Sr2V3O8(OH) (P21/m): calculated and measured properties

### Volume
| source | value | notes |
|---|---|---|
| r2SCAN+U | 12.63 Å³/atom | calculated |
| measured | 12.64 Å³/atom | 293 K, diffraction |